Relaxed structures from a DFT study of Ir on Hf's site in HfSiO4 (I41/amd)

They can include metastable forms and reference structures, such as a clean host or a free molecule. Learned potentials proposed many of the starting structures, and made any amorphous part.

A periodic cell (Hf15IrO64Si16, charge -3), relaxed in HSE06 with forces of up to 0.13 eV/Å left:
96
Lattice="6.5812 -6.5812 5.9708 6.5812 6.5812 5.9708 -6.5812 -6.5812 5.9708" pbc="T T T"
O -1.226 -1.602 2.702
O 1.227 -1.602 2.703
Hf 3.297 1.658 3.749
Si 0 -1.601 3.76
O 3.302 -2.859 4.129
O 3.306 -0.428 4.17
O 0 -2.808 4.838
O 0.001 -0.383 4.827
Hf 0 -4.894 5.24
Si 3.31 -1.662 5.231
O -4.509 -4.898 5.648
O 4.51 -4.899 5.647
O 4.496 1.696 5.637
O -2.087 -4.915 5.667
O 2.088 -4.915 5.666
O 2.092 1.637 5.656
Ir 6.582 -1.921 6.086
O 4.525 -1.766 6.28
O 2.094 -1.621 6.302
Si -3.303 -4.915 6.732
Si 3.304 -4.915 6.731
Si 3.306 1.641 6.727
Hf 6.582 4.988 6.743
Hf 0 -1.538 6.766
O 0.002 -6.083 7.134
O 6.582 -3.74 7.078
O 6.582 0.589 7.109
O 6.581 -6.143 7.22
O 0.001 -3.67 7.153
O 6.581 2.983 7.208
O -3.317 -6.134 7.799
O 3.317 -6.134 7.799
O -3.283 -3.721 7.821
O 3.285 -3.721 7.821
O 3.399 0.418 7.774
O 3.263 2.852 7.802
Hf -3.265 -8.215 8.227
Hf 3.266 -8.215 8.229
Si 0 -4.886 8.229
Si 6.582 -4.876 8.224
Hf 3.376 -1.642 8.222
Si 6.582 1.713 8.223
O -1.223 -8.116 8.623
O 1.223 -8.12 8.623
O -1.217 -1.608 8.645
O 1.217 -1.608 8.645
O 7.892 -1.651 8.826
O 5.271 -1.649 8.826
O 1.314 1.299 9.22
O -1.224 -4.901 9.282
O 1.225 -4.901 9.282
O 5.367 -4.869 9.305
O 7.796 -4.869 9.306
O 5.373 1.7 9.321
O 7.79 1.701 9.321
O -0.006 -10.043 9.635
Si 0 -8.379 9.743
Hf 3.285 -4.923 9.722
Si 0 -1.602 9.727
Si 6.582 -1.616 9.72
Hf 3.278 1.619 9.702
Hf 9.886 1.619 9.699
O 3.281 -9.44 10.1
O 3.276 -7.009 10.141
O 3.241 -2.863 10.156
O 9.923 -2.863 10.156
O 3.287 -0.422 10.166
O 9.876 -0.422 10.166
O 0.001 -6.949 10.681
O 0 -2.828 10.796
O 6.582 -2.816 10.842
O 6.582 -0.39 10.82
O 0.001 -0.414 10.851
Hf 0.001 -11.434 11.185
Si 3.272 -8.243 11.201
Si 3.285 -1.645 11.214
Si 9.878 -1.645 11.215
Hf 0.001 -4.965 11.258
Hf 6.581 -4.883 11.264
O 2.086 -4.884 11.608
O 4.49 -4.945 11.627
O 2.057 -8.348 12.25
O 4.488 -8.202 12.272
O 2.088 -1.634 12.307
O 4.498 -1.64 12.287
O 8.666 -1.64 12.288
O 11.075 -1.634 12.308
Si 3.276 -4.941 12.698
Hf 6.581 -1.596 12.721
O 6.583 -6.051 13.108
O 6.581 -3.691 13.099
O 3.181 -6.164 13.744
O 3.32 -3.729 13.773
Hf 3.206 -8.223 14.191
Si 6.58 -4.809 14.316
O 5.267 -5.288 15.189

A periodic cell (Hf15IrO64Si16, charge -4, net moment 1 μB), relaxed in HSE06 with forces of up to 0.15 eV/Å left:
96
Lattice="6.5812 -6.5812 5.9708 6.5812 6.5812 5.9708 -6.5812 -6.5812 5.9708" pbc="T T T"
O -1.238 -1.652 2.718
O 1.238 -1.652 2.718
Hf 3.309 1.679 3.73
Si 0 -1.659 3.756
O 3.306 -0.422 4.133
O 3.322 -2.856 4.169
O 0 -2.87 4.84
O 0 -0.447 4.822
Si 3.308 -1.622 5.229
Hf 0.001 -4.962 5.317
O -4.498 -4.98 5.623
O 4.499 -4.98 5.623
O 4.512 1.608 5.649
O -2.099 -4.922 5.677
O 2.099 -4.922 5.677
O 2.089 1.629 5.671
Ir 6.582 -1.342 6.091
O 2.086 -1.66 6.295
O 4.503 -1.531 6.296
Si -3.321 -4.924 6.729
Si 3.322 -4.924 6.729
Si 3.31 1.628 6.732
Hf 6.581 4.914 6.719
Hf 0.001 -1.744 6.767
O 0 -6.172 7.119
O 0 -3.815 7.147
O 6.582 -3.847 7.064
O 6.582 -6.253 7.226
O 6.582 0.571 7.216
O 6.582 2.971 7.3
O -3.292 -6.135 7.801
O 3.292 -6.136 7.801
O -3.415 -3.697 7.769
O 3.415 -3.697 7.769
O 3.326 0.433 7.818
O 3.316 2.849 7.798
Hf -3.261 -8.228 8.224
Hf 3.262 -8.228 8.223
Si 6.582 -4.958 8.201
Hf 3.376 -1.641 8.221
Si 6.582 1.726 8.302
Si 0 -5.079 8.361
O -1.228 -8.304 8.6
O 1.228 -8.304 8.6
O -1.216 -1.689 8.644
O 1.216 -1.689 8.644
O 5.271 -1.648 8.829
O 7.892 -1.648 8.829
O -1.341 -4.612 9.185
O 1.341 -4.613 9.186
O 5.377 -4.942 9.31
O 7.786 -4.942 9.31
O 5.36 1.667 9.369
O 7.803 1.667 9.369
O 0 -6.432 9.609
Hf 3.273 -4.902 9.699
Si 0 -1.722 9.737
Si 6.581 -1.656 9.725
Hf 3.278 1.635 9.722
Hf 9.885 1.635 9.723
Si 0 -8.139 9.777
O 3.26 -9.437 10.14
O 3.276 -7.003 10.104
O 3.282 -2.864 10.168
O 9.881 -2.865 10.168
O 3.259 -0.423 10.156
O 9.904 -0.423 10.156
O 0 -9.735 10.346
O 6.581 -2.877 10.832
O 0 -0.477 10.792
O 6.581 -0.447 10.831
O 0 -2.898 10.858
Hf 0 -11.489 11.206
Si 3.274 -8.203 11.199
Hf 6.582 -4.959 11.209
Si 3.287 -1.64 11.213
Si 9.876 -1.64 11.213
Hf 0 -5.211 11.251
O 2.07 -4.973 11.62
O 4.493 -4.952 11.641
O 4.495 -8.242 12.266
O 2.079 -8.112 12.268
O 2.094 -1.639 12.307
O 4.501 -1.645 12.28
O 8.662 -1.645 12.279
O 11.069 -1.639 12.307
Si 3.272 -4.954 12.703
Hf 6.582 -1.684 12.734
O 6.582 -6.207 13.082
O 6.582 -3.792 13.122
O 3.256 -6.148 13.789
O 3.266 -3.733 13.769
Hf 3.206 -8.222 14.193
Si 6.582 -5.017 14.189
O 5.326 -5.101 15.195
O 7.837 -5.101 15.195

A periodic cell (Hf15IrO64Si16, charge -5), relaxed in HSE06 with forces of up to 0.11 eV/Å left:
96
Lattice="6.5812 -6.5812 5.9708 6.5812 6.5812 5.9708 -6.5812 -6.5812 5.9708" pbc="T T T"
O -1.236 -1.671 2.732
O 1.237 -1.671 2.732
Hf 3.313 1.676 3.725
Si 0 -1.636 3.771
O 3.304 -0.427 4.132
O 3.344 -2.858 4.166
O 0 -0.413 4.831
O 0 -2.818 4.884
Si 3.325 -1.627 5.227
Hf 0 -4.9 5.367
O -4.514 -4.958 5.618
O 4.515 -4.958 5.618
O -2.113 -4.92 5.701
O 2.113 -4.92 5.701
O 2.106 1.637 5.676
O 4.53 1.569 5.652
Ir 6.581 -1.432 6.004
O 2.107 -1.636 6.301
O 4.534 -1.568 6.28
Si -3.342 -4.916 6.736
Si 3.343 -4.916 6.736
Si 3.328 1.618 6.734
Hf 6.582 4.89 6.711
Hf 0 -1.654 6.793
O 6.582 -3.868 7.027
O 0.001 -6.142 7.124
O 0.001 -3.766 7.166
O 6.582 -6.271 7.256
O 6.581 2.927 7.274
O 6.582 0.491 7.437
O -3.345 -6.138 7.793
O 3.345 -6.138 7.794
O -3.453 -3.684 7.762
O 3.452 -3.684 7.762
O 3.4 0.424 7.816
O 3.315 2.844 7.795
Hf -3.261 -8.225 8.218
Hf 3.261 -8.225 8.219
Si 6.582 -4.957 8.205
Hf 3.382 -1.641 8.223
Si 0 -5.082 8.403
Si 6.582 1.759 8.369
O -1.244 -8.256 8.561
O 1.244 -8.255 8.561
O -1.218 -1.638 8.645
O 1.218 -1.638 8.645
O 5.267 -1.672 8.839
O 7.897 -1.672 8.84
O -1.399 -4.627 9.104
O 1.398 -4.628 9.106
O 1.322 1.31 9.195
O 5.377 -4.918 9.312
O 7.786 -4.918 9.312
O 5.358 1.762 9.427
O 7.806 1.762 9.427
O -0.001 -6.439 9.633
Si 0 -8.255 9.744
Hf 3.269 -4.905 9.697
Si 0 -1.664 9.741
Si 6.581 -1.632 9.725
Hf 3.276 1.627 9.729
Hf 9.887 1.627 9.728
O 0.001 -10.014 9.784
O 3.238 -9.439 10.136
O 3.278 -7.008 10.103
O 3.26 -2.867 10.168
O 9.904 -2.867 10.168
O 3.278 -0.427 10.163
O 9.886 -0.427 10.163
O 0 -2.826 10.849
O 6.581 -2.844 10.842
O 0 -0.424 10.818
O 6.581 -0.407 10.816
Hf 0.001 -11.498 11.178
Si 3.256 -8.208 11.197
Si 3.281 -1.646 11.211
Si 9.882 -1.646 11.212
Hf 6.581 -4.929 11.26
Hf 0.001 -5.483 11.432
O 2.052 -5.012 11.623
O 4.476 -4.944 11.647
O 4.475 -8.217 12.271
O 2.047 -8.149 12.251
O 2.093 -1.64 12.311
O 4.495 -1.64 12.269
O 8.668 -1.641 12.269
O 11.07 -1.64 12.311
Si 3.255 -4.964 12.705
Hf 6.581 -1.635 12.717
O 6.582 -6.093 13.106
O 6.582 -3.726 13.106
O 3.183 -6.158 13.787
O 3.266 -3.737 13.766
Hf 3.2 -8.223 14.193
Si 6.582 -4.842 14.308
O 5.26 -5.271 15.166

A periodic cell (Hf15IrO64Si16, charge +1, net moment 2 μB), relaxed in HSE06 with forces of up to 0.21 eV/Å left:
96
Lattice="6.5812 -6.5812 5.9708 6.5812 6.5812 5.9708 -6.5812 -6.5812 5.9708" pbc="T T T"
O -1.221 -1.653 2.651
O 1.209 -1.652 2.651
Si -0.006 -1.655 3.718
Hf 3.295 1.639 3.736
O 3.348 -2.863 4.165
O 3.359 -0.439 4.161
O -0.006 -2.86 4.802
O -0.006 -0.453 4.811
Hf -0.006 -4.931 5.236
Si 3.404 -1.65 5.233
O -4.518 -4.942 5.64
O -2.091 -4.931 5.643
O 2.08 -4.932 5.642
O 4.506 -4.941 5.64
O 2.078 1.63 5.645
O 4.502 1.644 5.635
O 4.658 -1.65 6.33
O 2.176 -1.648 6.309
Si -3.307 -4.935 6.719
Si 3.295 -4.935 6.719
Hf -0.005 -1.652 6.677
Si 3.296 1.637 6.718
Hf 6.576 4.923 6.716
O -0.006 -6.133 7.147
O 6.575 -6.098 7.122
O -0.005 -3.705 7.099
O 6.576 -3.661 7.146
Ir 6.576 -1.693 7.077
O 6.575 0.305 7.124
O 6.576 2.769 7.128
O -3.295 -6.143 7.804
O 3.284 -6.143 7.804
O -3.339 -3.709 7.784
O 3.326 -3.709 7.783
O 3.311 0.414 7.787
O 3.294 2.844 7.804
Hf -3.279 -8.232 8.211
Hf 3.268 -8.232 8.211
Si -0.006 -4.902 8.2
Si 6.576 -4.929 8.232
Hf 3.216 -1.649 8.232
Si 6.576 1.574 8.213
O -1.214 -8.261 8.604
O 1.202 -8.26 8.604
O -1.203 -1.651 8.608
O 1.192 -1.65 8.608
O 5.387 -1.65 8.66
O 7.765 -1.649 8.66
O 5.362 -4.922 9.296
O 7.789 -4.923 9.296
O -1.234 -4.835 9.25
O 1.222 -4.835 9.251
O 5.364 1.588 9.288
O 7.787 1.588 9.288
Si -0.006 -8.208 9.71
Hf 3.274 -4.941 9.706
Si -0.006 -1.643 9.71
Hf 3.281 1.644 9.706
Hf 9.869 1.644 9.706
Si 6.575 -1.654 9.809
O 3.222 -9.444 10.136
O 3.211 -7.02 10.132
O 3.298 -2.85 10.114
O 9.853 -2.85 10.114
O 3.288 -0.445 10.114
O 9.864 -0.445 10.114
O -0.006 -6.871 10.559
O -0.006 -9.459 10.722
O 6.576 -2.88 10.812
O -0.006 -2.843 10.793
O -0.006 -0.432 10.78
O 6.575 -0.433 10.819
Hf -0.005 -4.955 11.142
Hf -0.005 -11.495 11.154
Si 3.166 -8.231 11.205
Hf 6.576 -4.959 11.214
Si 3.283 -1.648 11.206
Si 9.869 -1.648 11.207
O 4.492 -4.951 11.616
O 2.068 -4.938 11.606
O 1.91 -8.231 12.3
O 4.394 -8.229 12.281
O 2.07 -1.65 12.276
O 11.081 -1.65 12.276
O 4.499 -1.648 12.274
O 8.651 -1.648 12.273
Si 3.274 -4.945 12.688
Hf 6.575 -1.655 12.751
O 6.576 -6.177 13.094
O 6.575 -3.753 13.099
O 3.258 -6.168 13.758
O 3.276 -3.738 13.775
Hf 3.354 -8.23 14.203
Si 6.575 -4.962 14.173
O 5.359 -4.976 15.242
O 7.791 -4.975 15.242

A periodic cell (Hf15IrO64Si16, charge +2, net moment 3 μB), relaxed in HSE06 with forces of up to 0.22 eV/Å left:
96
Lattice="6.5812 -6.5812 5.9708 6.5812 6.5812 5.9708 -6.5812 -6.5812 5.9708" pbc="T T T"
O -1.209 -1.648 2.654
O 1.208 -1.648 2.654
Si 0 -1.644 3.735
Hf 3.28 1.647 3.729
O 3.356 -2.857 4.163
O 3.337 -0.429 4.159
O 0 -2.854 4.816
O 0 -0.432 4.807
Hf 0.001 -4.941 5.233
Si 3.352 -1.64 5.221
O -4.508 -4.936 5.642
O -2.082 -4.932 5.634
O 2.082 -4.933 5.634
O 4.509 -4.935 5.642
O 2.089 1.645 5.631
O 4.526 1.626 5.649
O 2.163 -1.648 6.317
O 4.615 -1.62 6.346
Ir 6.577 -1.545 6.649
Si -3.292 -4.933 6.716
Si 3.292 -4.934 6.717
Hf 0 -1.644 6.699
Si 3.298 1.64 6.717
Hf 6.581 4.959 6.745
O 0 -6.146 7.118
O 6.582 -6.053 7.128
O 0 -3.716 7.141
O 6.581 -3.585 7.068
O 6.58 0.328 7.091
O 6.582 2.774 7.113
O -3.296 -6.143 7.801
O 3.296 -6.143 7.802
O -3.29 -3.715 7.791
O 3.291 -3.714 7.791
O 3.307 0.419 7.788
O 3.294 2.852 7.8
Hf -3.292 -8.227 8.205
Hf 3.292 -8.227 8.204
Si 0.001 -4.943 8.197
Si 6.581 -4.828 8.196
Hf 3.255 -1.646 8.246
Si 6.581 1.605 8.227
O -1.213 -8.199 8.625
O 1.213 -8.201 8.624
O 5.389 -1.654 8.613
O -1.201 -1.641 8.615
O 1.204 -1.641 8.616
O 7.786 -1.65 8.624
O -1.198 -4.965 9.297
O 1.199 -4.964 9.297
O 5.371 -4.862 9.269
O 7.791 -4.861 9.269
O 5.365 1.597 9.273
O 7.798 1.597 9.273
Si 0 -8.302 9.663
Hf 3.301 -4.936 9.699
Si 0.001 -1.638 9.698
Si 6.584 -1.647 9.718
Hf 3.281 1.642 9.703
Hf 9.882 1.64 9.704
O 3.224 -9.437 10.134
O 3.243 -7.011 10.13
O 3.277 -2.855 10.122
O 9.889 -2.855 10.123
O 3.292 -0.443 10.12
O 9.875 -0.442 10.121
O -0.002 -9.516 10.711
O 6.58 -2.851 10.789
O 0 -2.847 10.781
O 0 -0.453 10.8
O 6.579 -0.435 10.778
O 0.003 -7.153 10.881
Hf 0.001 -4.853 11.148
Hf 0 -11.566 11.169
Si 3.225 -8.221 11.194
Hf 6.582 -4.93 11.197
Si 3.283 -1.647 11.208
Si 9.881 -1.647 11.208
O 2.057 -4.954 11.619
O 4.493 -4.937 11.601
O 1.963 -8.202 12.32
O 4.417 -8.229 12.287
O 2.065 -1.646 12.278
O 4.496 -1.648 12.28
O 8.667 -1.647 12.279
O 11.098 -1.646 12.279
Si 3.284 -4.941 12.688
Hf 6.582 -1.644 12.677
O 6.581 -6.159 13.084
O 6.581 -3.724 13.112
O 3.276 -6.161 13.759
O 3.288 -3.729 13.771
Hf 3.326 -8.226 14.217
Si 6.582 -4.954 14.168
O 5.37 -4.974 15.247
O 7.793 -4.975 15.247

A periodic cell (Hf15IrO64Si16, charge +3), relaxed in DD-RSH-CAM with forces of up to 0.15 eV/Å left:
96
Lattice="6.5812 -6.5812 5.9708 6.5812 6.5812 5.9708 -6.5812 -6.5812 5.9708" pbc="T T T"
O -1.196 -1.647 2.645
O 1.197 -1.647 2.644
Si 0 -1.646 3.731
Hf 3.287 1.641 3.732
O 3.327 -2.853 4.151
O 3.327 -0.439 4.151
O 0 -2.843 4.818
O 0 -0.45 4.818
Hf 0.001 -4.927 5.228
Si 3.354 -1.646 5.203
O -4.506 -4.938 5.643
O -2.088 -4.936 5.634
O 2.088 -4.936 5.635
O 4.507 -4.938 5.644
O 2.088 1.643 5.636
O 4.507 1.646 5.644
O 2.181 -1.646 6.314
O 4.621 -1.646 6.298
Si -3.292 -4.935 6.716
Si 3.293 -4.935 6.717
Hf 0.001 -1.646 6.692
Ir 6.58 -1.647 6.716
Si 3.292 1.643 6.717
Hf 6.58 4.936 6.741
O 0 -6.155 7.12
O 6.582 -6.047 7.119
O 0 -3.726 7.143
O 6.582 -3.606 7.133
O 6.582 0.313 7.135
O 6.582 2.754 7.118
O -3.291 -6.139 7.798
O 3.292 -6.14 7.798
O -3.289 -3.721 7.789
O 3.289 -3.721 7.789
O 3.29 0.428 7.789
O 3.292 2.847 7.798
Hf -3.3 -8.227 8.207
Hf 3.301 -8.227 8.203
Si 0.001 -4.949 8.199
Si 6.582 -4.873 8.229
Hf 3.205 -1.647 8.229
Si 6.582 1.581 8.229
O 5.467 -1.646 8.441
O 7.696 -1.647 8.44
O -1.192 -1.646 8.618
O 1.193 -1.646 8.619
O -1.203 -8.228 8.694
O 1.204 -8.227 8.695
O -1.19 -4.973 9.3
O 1.19 -4.973 9.301
O 5.375 -4.9 9.282
O 7.788 -4.9 9.281
O 5.375 1.609 9.282
O 7.788 1.609 9.282
Si 0 -8.227 9.728
Hf 3.295 -4.94 9.699
Si 0 -1.646 9.701
Si 6.582 -1.647 9.676
Hf 3.294 1.648 9.701
Hf 9.869 1.647 9.704
O 3.255 -9.433 10.122
O 3.255 -7.021 10.122
O 3.327 -2.836 10.103
O 9.836 -2.836 10.103
O 3.327 -0.457 10.103
O 9.836 -0.456 10.103
O 6.581 -2.85 10.71
O 6.581 -0.442 10.709
O 0.001 -2.838 10.785
O 0 -0.454 10.785
O 0.001 -9.343 10.963
O 0 -7.112 10.963
Hf -0.001 -11.605 11.175
Si 3.227 -8.227 11.175
Hf 0 -4.851 11.173
Hf 6.583 -4.946 11.197
Si 3.304 -1.646 11.205
Si 9.86 -1.646 11.204
O 2.075 -4.936 11.614
O 4.493 -4.938 11.605
O 1.96 -8.227 12.27
O 4.401 -8.227 12.286
O 2.081 -1.646 12.262
O 4.509 -1.646 12.284
O 8.654 -1.646 12.283
O 11.083 -1.646 12.261
Si 3.289 -4.938 12.687
Hf 6.583 -1.646 12.687
O 6.581 -6.147 13.112
O 6.581 -3.719 13.09
O 3.292 -6.152 13.76
O 3.29 -3.735 13.769
Hf 3.377 -8.228 14.202
Si 6.582 -4.924 14.17
O 5.392 -4.901 15.271
O 7.771 -4.901 15.272

A periodic cell (Hf15IrO64Si16, charge +2, net moment 1 μB), relaxed in DD-RSH-CAM with forces of up to 0.22 eV/Å left:
96
Lattice="6.5812 -6.5812 5.9708 6.5812 6.5812 5.9708 -6.5812 -6.5812 5.9708" pbc="T T T"
O -1.21 -1.637 2.656
O 1.21 -1.637 2.656
Si 0 -1.632 3.722
Hf 3.283 1.645 3.73
O 3.391 -2.846 4.168
O 3.363 -0.435 4.175
O 0 -2.826 4.819
O 0 -0.431 4.797
Hf 0.001 -4.916 5.245
Si 3.413 -1.642 5.229
O -4.494 -4.952 5.633
O 4.495 -4.952 5.634
O -2.085 -4.926 5.641
O 2.085 -4.925 5.643
O 2.097 1.639 5.631
O 4.516 1.642 5.65
O 2.216 -1.649 6.315
O 4.681 -1.638 6.365
Si -3.294 -4.934 6.715
Si 3.295 -4.934 6.715
Hf 0.001 -1.642 6.677
Si 3.299 1.64 6.718
Hf 6.58 4.979 6.734
Ir 6.581 -1.495 6.905
O 0.001 -6.125 7.115
O 6.582 -6.028 7.132
O 6.582 -3.549 7.058
O 6.582 0.409 7.107
O 6.582 2.821 7.114
O 0 -3.714 7.152
O -3.298 -6.132 7.806
O 3.298 -6.133 7.805
O -3.299 -3.718 7.787
O 3.299 -3.717 7.787
O 3.339 0.416 7.776
O 3.282 2.842 7.803
Hf -3.273 -8.224 8.209
Hf 3.275 -8.224 8.207
Si 0.001 -4.942 8.206
Si 6.581 -4.798 8.178
Hf 3.216 -1.648 8.243
Si 6.581 1.671 8.232
O -1.196 -8.16 8.636
O 1.197 -8.161 8.636
O -1.191 -1.643 8.608
O 1.192 -1.643 8.609
O 5.448 -1.622 8.558
O 7.715 -1.622 8.558
O -1.191 -4.969 9.302
O 1.192 -4.969 9.303
O 5.381 -4.841 9.262
O 7.782 -4.841 9.261
O 5.374 1.641 9.281
O 7.789 1.642 9.28
Si 0 -8.362 9.702
Hf 3.3 -4.937 9.696
Si 0 -1.651 9.7
Hf 3.268 1.641 9.704
Hf 9.895 1.64 9.708
Si 6.582 -1.627 9.754
O 3.191 -9.427 10.139
O 3.218 -7.017 10.147
O 3.299 -2.841 10.113
O 9.864 -2.842 10.113
O 3.328 -0.459 10.108
O 9.835 -0.459 10.108
O -0.001 -9.706 10.472
O 0.001 -2.862 10.766
O 6.581 -2.834 10.778
O 0.001 -0.481 10.8
O 6.581 -0.416 10.769
O 0.001 -7.291 10.996
Hf -0.001 -11.555 11.147
Si 3.169 -8.223 11.201
Hf -0.002 -4.874 11.16
Hf 6.583 -4.931 11.19
Si 3.296 -1.647 11.209
Si 9.867 -1.647 11.208
O 2.066 -4.938 11.619
O 4.485 -4.942 11.601
O 1.901 -8.219 12.337
O 4.365 -8.23 12.287
O 2.083 -1.642 12.271
O 4.502 -1.648 12.281
O 8.661 -1.648 12.28
O 11.08 -1.642 12.27
Si 3.283 -4.941 12.688
Hf 6.583 -1.634 12.731
O 6.582 -6.165 13.05
O 6.581 -3.743 13.125
O 3.242 -6.165 13.747
O 3.3 -3.741 13.774
Hf 3.366 -8.23 14.217
Si 6.582 -4.987 14.164
O 5.356 -5.091 15.205
O 7.807 -5.091 15.206

A periodic cell (Hf15IrO64Si16, charge +1), relaxed in DD-RSH-CAM with forces of up to 0.17 eV/Å left:
96
Lattice="6.5812 -6.5812 5.9708 6.5812 6.5812 5.9708 -6.5812 -6.5812 5.9708" pbc="T T T"
O -1.217 -1.657 2.663
O 1.205 -1.657 2.662
Si -0.006 -1.663 3.728
Hf 3.304 1.641 3.74
O 3.335 -2.861 4.177
O 3.365 -0.453 4.17
O -0.006 -2.867 4.798
O -0.006 -0.469 4.824
Hf -0.005 -4.946 5.218
Si 3.39 -1.656 5.242
O -4.506 -4.959 5.645
O 4.495 -4.958 5.646
O -2.094 -4.943 5.637
O 2.082 -4.942 5.639
O 2.074 1.632 5.649
O 4.482 1.665 5.636
O 2.171 -1.647 6.314
O 4.61 -1.662 6.366
Si -3.298 -4.945 6.721
Si 3.286 -4.944 6.721
Hf -0.005 -1.654 6.689
Si 3.285 1.641 6.719
Hf 6.574 4.896 6.733
Ir 6.575 -1.788 6.911
O 6.576 -6.149 7.127
O 6.577 -3.767 7.108
O -0.006 -3.718 7.088
O 6.576 0.319 7.057
O 6.576 2.772 7.144
O -0.005 -6.14 7.162
O -3.285 -6.146 7.804
O 3.272 -6.147 7.804
O -3.33 -3.728 7.784
O 3.318 -3.727 7.784
O 3.28 0.431 7.795
O 3.29 2.841 7.805
Hf -3.282 -8.237 8.223
Hf 3.272 -8.237 8.22
Si 6.575 -4.967 8.226
Si -0.006 -4.895 8.203
Hf 3.237 -1.651 8.22
Si 6.575 1.525 8.177
O -1.203 -8.3 8.645
O 1.191 -8.302 8.646
O 5.431 -1.679 8.565
O 7.719 -1.677 8.565
O -1.202 -1.65 8.616
O 1.19 -1.65 8.616
O -1.233 -4.794 9.241
O 1.221 -4.793 9.242
O 5.371 -4.954 9.291
O 7.781 -4.955 9.29
O 5.376 1.566 9.269
O 7.775 1.565 9.268
Si -0.006 -8.108 9.719
Hf 3.266 -4.94 9.707
Si 6.575 -1.671 9.741
Si -0.006 -1.637 9.704
Hf 3.294 1.64 9.702
Hf 9.857 1.641 9.706
O 3.235 -9.443 10.147
O 3.205 -7.035 10.141
O 3.326 -2.841 10.108
O 9.825 -2.841 10.108
O 3.302 -0.456 10.112
O 9.849 -0.455 10.112
O -0.004 -6.752 10.47
O 6.576 -2.878 10.771
O -0.006 -2.813 10.801
O 6.574 -0.465 10.777
O -0.006 -0.425 10.77
O -0.006 -9.166 11.011
Hf -0.007 -11.552 11.197
Si 3.18 -8.238 11.213
Hf 6.577 -4.963 11.211
Hf -0.007 -4.912 11.171
Si 3.294 -1.651 11.205
Si 9.857 -1.651 11.204
O 2.088 -4.916 11.605
O 4.495 -4.949 11.619
O 1.961 -8.243 12.337
O 4.398 -8.228 12.285
O 2.082 -1.654 12.27
O 11.068 -1.654 12.269
O 4.497 -1.65 12.282
O 8.653 -1.649 12.281
Si 3.284 -4.94 12.689
Hf 6.576 -1.661 12.734
O 6.575 -6.156 13.135
O 6.575 -3.748 13.091
O 3.29 -6.15 13.766
O 3.279 -3.741 13.776
Hf 3.332 -8.233 14.194
Si 6.576 -4.927 14.189
O 5.383 -4.893 15.283
O 7.768 -4.893 15.284

A periodic cell (Hf15IrO64Si16, net moment 1 μB), relaxed in DD-RSH-CAM with forces of up to 0.15 eV/Å left:
96
Lattice="6.5812 -6.5812 5.9708 6.5812 6.5812 5.9708 -6.5812 -6.5812 5.9708" pbc="T T T"
O -1.205 -1.649 2.648
O 1.205 -1.649 2.647
Si 0 -1.649 3.717
Hf 3.301 1.639 3.739
O 3.326 -2.851 4.154
O 3.329 -0.448 4.155
O 0 -2.848 4.799
O 0 -0.45 4.799
Hf 0.001 -4.924 5.248
Si 3.379 -1.651 5.239
O -4.502 -4.932 5.641
O -2.091 -4.933 5.649
O 4.502 -4.932 5.64
O 4.503 1.633 5.642
O 2.091 -4.931 5.651
O 2.091 1.634 5.65
O 4.576 -1.654 6.331
O 2.134 -1.649 6.294
Si -3.302 -4.934 6.719
Si 3.302 -4.934 6.72
Hf 0 -1.649 6.689
Si 3.302 1.636 6.72
Hf 6.58 4.932 6.707
O 0 -6.121 7.149
O 6.582 -6.074 7.134
O 0 -3.714 7.114
O 6.582 2.776 7.134
O 6.578 -3.62 7.191
Ir 6.582 -1.648 7.204
O 6.586 0.322 7.19
O -3.3 -6.137 7.798
O 3.3 -6.138 7.797
O -3.311 -3.727 7.792
O 3.312 -3.727 7.792
O 3.31 0.428 7.792
O 3.299 2.84 7.798
Hf -3.273 -8.23 8.213
Hf 3.274 -8.23 8.211
Si 0 -4.908 8.209
Si 6.581 -4.896 8.228
Hf 3.239 -1.648 8.197
Si 6.581 1.599 8.228
O -1.204 -8.232 8.596
O 1.205 -8.23 8.597
O -1.194 -1.649 8.615
O 1.195 -1.649 8.616
O 7.797 -1.663 8.726
O 5.367 -1.636 8.725
O -1.217 -4.861 9.261
O 1.217 -4.861 9.261
O 5.378 -4.912 9.302
O 7.785 -4.912 9.302
O 5.378 1.613 9.302
O 7.785 1.614 9.302
Si 0 -8.23 9.708
Hf 3.282 -4.942 9.706
Si 0 -1.649 9.713
Hf 3.282 1.645 9.707
Hf 9.881 1.644 9.709
Si 6.581 -1.649 9.835
O 3.252 -9.431 10.126
O 3.255 -7.028 10.124
O 9.878 -2.852 10.118
O 3.289 -2.849 10.117
O 3.285 -0.447 10.118
O 9.874 -0.448 10.117
O 0.001 -9.548 10.582
O -0.001 -6.912 10.581
O 0.001 -2.851 10.787
O 6.576 -2.868 10.839
O 0 -0.447 10.787
O 6.586 -0.43 10.839
Hf -0.001 -11.468 11.157
Si 3.202 -8.228 11.21
Hf -0.001 -4.993 11.157
Hf 6.582 -4.956 11.219
Si 3.285 -1.648 11.198
Si 9.878 -1.65 11.197
O 2.08 -4.947 11.61
O 4.49 -4.948 11.621
O 2.005 -8.225 12.303
O 4.447 -8.23 12.266
O 8.669 -1.65 12.265
O 2.083 -1.649 12.273
O 4.494 -1.647 12.266
O 11.08 -1.648 12.273
Si 3.28 -4.946 12.69
Hf 6.582 -1.649 12.76
O 6.581 -6.165 13.085
O 6.581 -3.758 13.12
O 3.27 -6.152 13.763
O 3.282 -3.742 13.768
Hf 3.344 -8.231 14.171
Si 6.582 -4.971 14.179
O 5.364 -5.018 15.232
O 7.798 -5.017 15.233
